Simulation summary

* rhombohedral Au6HgSn [R-3m, #166]: DFT-PBE (remark: doubtful: it includes the strain energy of another functional's geometry) ΔEf 0.08 eV per atom
* hexagonal Rb4CuSbBr3 [P-6m2, #187]: DFT-PBEsol (remark: doubtful: it includes the strain energy of another functional's geometry) ΔEf -1.06 eV per atom
* W4CoAl7 [Imm2]: MACE-MPA-0 (machine-learned potential) ΔEf -0.04 eV per atom
* rhombohedral GaAlNP [R3m, #160]: PET-OMat-S (machine-learned potential) ΔEf -0.41 eV per atom
* monoclinic GaAl5PAs5 [Cm, #8]: r2SCAN+D4 ΔEf -0.60 eV per atom
* monoclinic yttrium orthotantalate [P21, #4]: DFT-PBEsol ΔEf -3.28 eV per atom [observed: YTaO4 (M' monoclinic, P2/c): formation enthalpy = -2067 kJ/mol, or -3.571 eV/atom (powder, 298 K, oxide melt solution calorimetry with literature oxide enthalpies)]
* 1T-zirconium(IV) selenide: r2SCAN+D3(BJ) ΔEf -1.58 eV per atom
* tetragonal ZrTiGe2 [P4/mmm, #123]: DFT (LDA) ΔEf -0.65 eV per atom
* tetragonal NaAg2SbTe4 [I-42m, #121]: PET-OMAD-S (machine-learned potential) ΔEf -0.10 eV per atom
* W4MoN5 [P-6m2]: PET-MAD-S 1.6 (machine-learned potential) ΔEf -0.24 eV per atom
* W2Mo2S3Se5 [P3m1]: DFT-PBEsol (remark: doubtful: it includes the strain energy of another functional's geometry) ΔEf -0.73 eV per atom
* orthorhombic AlBAs2 [Pmma, #51]: revTPSS (remark: doubtful: it includes the strain energy of another functional's geometry) ΔEf 0.39 eV per atom